Crystal	Symmetry	System	Functional	Result	observed
TaSiC$_2$	P3m1	-	PBEsol	length of lattice vector a 3.212 angstrom; c 16.33 angstrom; density 7.955 g/cm3; mean nearest-neighbour distance 1.958 angstrom; shortest Si–X distance (X in the first shell) 1.876 angstrom; maximum distance from Si to its first-shell neighbors 1.971 angstrom	-
AlGaSb$_2$	Cm	+1% biaxial strain parallel to (001)	PBE	length of lattice vector a 6.352 angstrom; cell length b 5.640 angstrom; c 6.238 angstrom; density 5.846 g/cm3; mean nearest-neighbour distance 2.841 angstrom; shortest Al–X distance (X in the first shell) 2.823 angstrom	-
cubic perovskite SnSrO$_3$	-	-	PBEsol	length of lattice vector a 4.066 angstrom; density 6.284 g/cm3; mean nearest-neighbour distance 2.201 angstrom	SnSrO3 (orthorhombic, Pnma): density 6.56 g/cm³ (powder, X-ray density)
Ag$_6$STeCl$_2$	C2	-	PBE	length of lattice vector a 7.126 angstrom; cell length b 7.009 angstrom; c 9.868 angstrom; density 5.915 g/cm3; mean nearest-neighbour distance 2.577 angstrom; conventional-cell β 90.05 deg	-
MnPS$_3$	C2/m	+2% biaxial strain parallel to (001)	rev-vdW-DF2	length of lattice vector a 6.113 angstrom; cell length b 10.60 angstrom; c 6.655 angstrom; density 2.941 g/cm3; mean nearest-neighbour distance 2.162 angstrom; shortest P–X distance (X in the first shell) 2.053 angstrom	MnPS3 (monoclinic layered, C2/m): a = 6.078, b = 10.533, c = 6.789 Å (single crystal, single-crystal XRD, on the paper's own axes)
Na2NiCl4	I41/amd	spins alternating (001) planes	PBEsol	length of lattice vector a 7.775 angstrom; c 10.45 angstrom; density 2.592 g/cm3; mean nearest-neighbour distance 2.386 angstrom	-
PSe	P$\bar{3}$m1	ε_[11$\bar{2}$0] = +0.75%, uniaxial	PBE+D3(BJ)	length of lattice vector a 3.586 angstrom; c 20.71 angstrom; density 4.726 g/cm3; mean nearest-neighbour distance 2.504 angstrom; shortest P–X distance (X in the first shell) 2.351 angstrom; maximum distance from P to its first-shell neighbors 2.655 angstrom	-
Al$_2$CoMn$_2$Pr	Pmma	-	PBE	length of lattice vector a 7.630 angstrom; cell length b 3.991 angstrom; c 7.035 angstrom	-
Sc$_2$YN$_3$	C2/m	+1% biaxial strain parallel to (100)	PBE	length of lattice vector a 17.03 angstrom; cell length b 3.321 angstrom; c 5.754 angstrom; density 4.788 g/cm3; mean nearest-neighbour distance 2.303 angstrom; shortest Sc–X distance (X in the first shell) 2.286 angstrom	-
RuHfPb$_2$O$_6$	P4/mmm	under an applied pressure of 9 GPa	PBE	length of lattice vector a 4.009 angstrom; c 8.041 angstrom; density 10.15 g/cm3; mean nearest-neighbour distance 2.150 angstrom; shortest Ru–X distance (X in the first shell) 1.960 angstrom; maximum distance from Ru to its first-shell neighbors 2.004 angstrom	-
Fe$_4$TiHf	P$\bar{3}$m1	-	PBE	length of lattice vector a 4.865 angstrom; c 7.885 angstrom	-
Si$_2$CGe	P3m1	ε_[11$\bar{2}$0] = +2.4%, uniaxial	PBEsol	length of lattice vector a 3.426 angstrom; c 11.74 angstrom; density 3.851 g/cm3; mean nearest-neighbour distance 2.054 angstrom; shortest Si–X distance (X in the first shell) 1.894 angstrom; maximum distance from Si to its first-shell neighbors 2.342 angstrom	-
monoclinic HfO$_2$	P2$_1$/c	+0.75% biaxial strain parallel to (001)	PBEsol	length of lattice vector a 5.116 angstrom; cell length b 5.195 angstrom; c 5.214 angstrom; density 10.24 g/cm3; mean nearest-neighbour distance 2.077 angstrom; shortest Hf–X distance (X in the first shell) 2.046 angstrom	HfO2 (P21/c): a = 5.117, b = 5.175, c = 5.291 Å (on the paper's own axes); unstrained HfO2 (monoclinic, baddeleyite type, P21/c): density 10.108 g/cm³ (298 K, X-ray density)
SnGeS2Se2	Pm	-	PBE+D3(BJ)	length of lattice vector a 5.868 angstrom; cell length b 3.635 angstrom; c 6.309 angstrom; density 5.102 g/cm3; mean nearest-neighbour distance 2.528 angstrom; conventional-cell β 90.11 deg	-
NbTaLi$_2$O$_6$	C2	ε_[010] = +2%, uniaxial	PBEsol	length of lattice vector a 5.004 angstrom; cell length b 9.787 angstrom; c 5.043 angstrom; density 5.263 g/cm3; mean nearest-neighbour distance 1.974 angstrom; shortest Nb–X distance (X in the first shell) 1.942 angstrom	-
NaK$_4$Cl$_5$	I4/m	-	PBE	length of lattice vector a 9.844 angstrom; c 6.274 angstrom; density 1.948 g/cm3; mean nearest-neighbour distance 3.015 angstrom; shortest Na–X distance (X in the first shell) 2.941 angstrom; maximum distance from Na to its first-shell neighbors 3.137 angstrom	-